Compound, Symmetry, Case, Method, Remark, Result, lab value
AlAg5, "P4/mmm, no. 123", uniaxially strained by -0.75% along [100], r²SCAN, -, calculated electronic band gap 0.00 eV, -
Ca2RuZnO6, I4/m, on the lattice of Sr2RuZnO6, GGA-PBEsol, without LO-TO splitting, highest-frequency Γ mode without LO–TO splitting 693 cm-1, -
Sn2AuAg7Sb2, "Fmm2, no. 42", -, GGA-PBEsol, -, bulk modulus B0 90 GPa, -
MgBi2O6, P-31m, -, DFT-LDA, -, heat of formation -1.38 eV atom⁻¹, -
CuRh2Hf, "P4/mmm, no. 123", -, r²SCAN, -, D_calc 12.75 g/cm³; mean nearest-neighbour distance 2.703 Å; cell length a 4.012 Å; lattice constant c 3.623 Å; average distance from the Cu site to its 12 nearest neighbors 2.748 Å, -
Mn4ZrHf, "F-43m, no. 216", uniaxially strained by -1% along [110], GGA-PBEsol, -, lowest zone-center optical phonon frequency (negative if imaginary) 131.6 cm-1, -
AlNiMo, "P-6m2, no. 187", -, r²SCAN, doubtful, magnetic moment per atom 0.31 μ_B/atom, -
AlV2C MAX phase, "P63/mmc, no. 194", -, r²SCAN, -, "ρab (phonon-limited, 300 K) 13.96 μΩ-cm; c-axis resistivity due to electron-phonon scattering at 300 K 62.49 μΩ-cm; electron-phonon coupling strength λ 0.372; 300 K electron mean free path 6.873 nm", "resistivity = 25 μΩ cm (211 MAX phase, 300 K), resistivity = 25 μΩ cm (300 K)"
CrTi4, "I4/m, no. 87", biaxially strained by +1.5% in the (001) plane, GGA-PBEsol, without LO-TO splitting, highest-frequency Γ mode without LO–TO splitting 255 cm-1, -
In2Sc3YN6, "P3m1, no. 156", "+4.5% biaxial strain in (10-10), no Poisson relaxation", GGA-PBEsol, -, strain energy per atom 64.24 meV/atom; mean in-plane stress (negative in compression) 16.96 GPa, -
PtMoTiHf, "I4/mmm, no. 139", -, HISS, -, electronic DOS in a window of about ±0.4 eV centered on the Fermi energy 0.464 states/eV per atom; maximum zone-centre vibrational frequency of the computational cell 279.7 cm-1; ΔH_mix relative to Hf2MoPt (P4/mmm) and Ti2MoPt (P4/mmm) 34.44 meV/atom, -
Ba2GeI6, "R-3m, no. 166", -, r²SCAN+D3(BJ), -, heat of formation -1.63 eV atom⁻¹, -
AgKCsSb, "P21/m, no. 11", biaxially strained by -1.2% in the (001) plane, BEEF-vdW, -, average volume per atom 40.3 A^3/atom, -
InGa2Sb2As, Imm2, -, r²SCAN, doubtful: the gap is so narrow that the bands may be inverted, average electron effective mass 0.02 m₀, -
AgRh2La2, "P2/m, no. 10", biaxially strained by +2.4% in the (001) plane, r²SCAN, -, lowest zone-center optical phonon frequency (negative if imaginary) 38.91 cm-1, -
ZrSeH2, "R3m, no. 160", -, GGA-PBEsol, -, average volume per atom 11.9 A^3/atom, -
CoW2, "I4/mcm, no. 140", -, AM05, -, electronic DOS in a window of about ±0.2 eV centered on the Fermi energy 0.841 states/eV per atom, -
MgLiP, "P63mc, no. 186", -, HSE, -, calculated electronic band gap 2.42 eV, "MgLiP (cubic MgAgAs type (C1b, half-Heusler), F-43m): band gap = 2.3 eV (powder, 300 K, UV-Vis diffuse reflectance)"
TiZnY2O6, "R-3, no. 148", -, HSE, -, "calculated direct gap Eg,dir 4.992 eV; hole effective mass (harmonic mean over directions) 1.031 m₀; VRH shear modulus G 60.03 GPa; VRH Young's modulus 156.1 GPa; C11 279.4 GPa; C12 150.1 GPa", -
Ti6InGaN2, Fm-3m, -, HSE, -, average volume per atom 14.0 A^3/atom, -
AlWO4, "P21/c, no. 14", -, DFT-LDA, -, electronic DOS in a window of about ±0.4 eV centered on the Fermi energy 0.472 states/eV per atom, -
ZnBe3Se4, "P-43m, no. 215", at a pressure of 10 GPa, HSE, -, calculated electronic band gap 3.32 eV, -
RuHf4, "I4/m, no. 87", at a pressure of 6 GPa, GGA-PBEsol, -, calculated electronic band gap 0.00 eV, -
LiBaN, P42/mmc, -, GGA-PBEsol, -, C33 96.62 GPa; C44 13.60 GPa; polycrystalline Poisson's ratio ν (Hill average) 0.329; polycrystalline longitudinal sound velocity 4.084 km s⁻¹; transverse sound velocity vt of the polycrystalline aggregate 2.062 km s⁻¹; Debye temperature derived from elastic moduli 253.1 K, -